DFT results

Task: estimate the BEEF-vdW result for cubic SrF2 (space group Fm-3m).
Answer: longitudinal sound speed 4.92 km/s, transverse elastic wave velocity 2.72 km/s and Debye characteristic temperature 348 K
When it is measured, the longitudinal speed of sound is 5.21 km/s (fluorite, polycrystal), the transverse speed of sound is 2.92 km/s (fluorite) and the Debye temperature is 372.8 K (fluorite, 300 K, from elastic constants, Hill average of single-crystal constants, ultrasonic pulse).

Q: What does SCAN give for zinc blende CuI?
A: The longitudinal sound speed is 3.34 km/s, the transverse elastic wave velocity is 1.68 km/s and the Debye characteristic temperature is 185 K.
In experiments on it, the longitudinal speed of sound is 2.797 km/s (zincblende, single crystal, 300 K, Hill average of single-crystal constants, ultrasonic pulse) and the Debye temperature is 180 K.

Task: estimate the AM05 result for 3C-CSi.
Answer: longitudinal sound speed 12.1 km/s, transverse elastic wave velocity 7.62 km/s and Debye characteristic temperature 1135 K
As measured, it has a longitudinal speed of sound of 11.2 km/s (cubic) and a Debye temperature of 1200 K (3C). As measured, CSi (phase not stated) has a transverse speed of sound of 7640 m/s (ceramic, density 3.1 g/cm3, acoustic microscopy pulse echo).

Q: What does vdW-DF-cx give for C2LaNi (space group Amm2, orthorhombic)?
A: The longitudinal sound speed is 6.15 km/s, the transverse elastic wave velocity is 3.50 km/s and the Debye characteristic temperature is 482 K.
Experimentally, it has a Debye temperature of 445 K (orthorhombic Amm2, calorimetric, low-temperature specific heat).

Q: What does vdW-DF3-opt2 give for pyrochlore Nd2O7Zr2?
A: The longitudinal sound speed is 6.77 km/s, the transverse elastic wave velocity is 3.78 km/s and the Debye characteristic temperature is 522 K.
As measured, Nd2O7Zr2 (Fd-3m) has a Debye temperature of 514 K (pyrochlore, powder, calorimetric, heat capacity).

Task: estimate the RPBE result for EuIr2Si2 (space group I4/mmm, tetragonal).
Answer: longitudinal sound speed 4.75 km/s, transverse elastic wave velocity 2.88 km/s and Debye characteristic temperature 363 K
In experiments on it, the Debye temperature is 270 K (single crystal, calorimetric, low-temperature specific heat).

Task: estimate the r2SCAN+U result for SmCrO3 (space group Pnma).
Answer: longitudinal sound speed 6.77 km/s, transverse elastic wave velocity 3.72 km/s and Debye characteristic temperature 548 K

Q: What does optB88-vdW give for Heusler AlHfPd2?
A: The longitudinal sound speed is 4.12 km/s, the transverse elastic wave velocity is 1.20 km/s and the Debye characteristic temperature is 160 K.
In the lab, it shows a Debye temperature of 182 K (polycrystal, calorimetric, T³ term of the low-temperature heat capacity).

Task: estimate the LAK result for Au2Ge2La (space group I4/mmm, tetragonal).
Answer: longitudinal sound speed 3.60 km/s, transverse elastic wave velocity 1.90 km/s and Debye characteristic temperature 224 K

Q: What does SCAN give for CsCl-type InPd?
A: The longitudinal sound speed is 4.19 km/s, the transverse elastic wave velocity is 1.80 km/s and the Debye characteristic temperature is 229 K.

Task: estimate the r²SCAN result for rock salt ClK (space group Fm-3m, cubic).
Answer: longitudinal sound speed 4.09 km/s, transverse elastic wave velocity 2.29 km/s and Debye characteristic temperature 233 K
As measured, it has a longitudinal speed of sound of 3.947 km/s (rock salt, single crystal, 298 K, Hill average of single-crystal elastic constants, ultrasonic pulse), a transverse speed of sound of 2.18 km/s (sylvite, isotropic polycrystalline average) and a Debye temperature of 230 K (sylvite).

Q: What does RPBE give for cubic pyrochlore Cd2O7Re2?
A: The longitudinal sound speed is 5.48 km/s, the transverse elastic wave velocity is 2.95 km/s and the Debye characteristic temperature is 418 K.
In the lab, Cd2O7Re2 (Fd-3m) shows a Debye temperature of 458 K.

Q: What does vdW-DF3-opt2 give for CrB-type BNb?
A: The longitudinal sound speed is 8.46 km/s, the transverse elastic wave velocity is 5.18 km/s and the Debye characteristic temperature is 756 K.
Experiment gives it a Debye temperature of 566 K (0 K).

Task: estimate the r²SCAN result for perovskite BaO3Sn.
Answer: longitudinal sound speed 6.42 km/s, transverse elastic wave velocity 3.79 km/s and Debye characteristic temperature 517 K
In experiments on it, the longitudinal speed of sound is 6.37 km/s (at 95% of full density, at room temperature, by ultrasonic pulse-echo, on a polycrystal), the transverse speed of sound is 3814 m/s, or 3.814 km/s (cubic, ceramic, ultrasonic pulse-echo) and the Debye temperature is 497 K (cubic, single crystal, calorimetric, undoped, flux-grown, specific heat).

Task: estimate the rev-vdW-DF2 result for LaOs4Sb12 (space group Im-3, cubic).
Answer: longitudinal sound speed 4.31 km/s, transverse elastic wave velocity 2.40 km/s and Debye characteristic temperature 272 K
As measured, LaOs4Sb12 (Im-3) has a Debye temperature of 270 K (single crystal, calorimetric, relaxation calorimetry).

Q: What does rev-vdW-DF2 give for half-Heusler MnNiSb (space group F-43m, cubic)?
A: The longitudinal sound speed is 4.88 km/s, the transverse elastic wave velocity is 2.55 km/s and the Debye characteristic temperature is 331 K.
When it is measured, the Debye temperature is 312 K (bulk value, inelastic neutron scattering).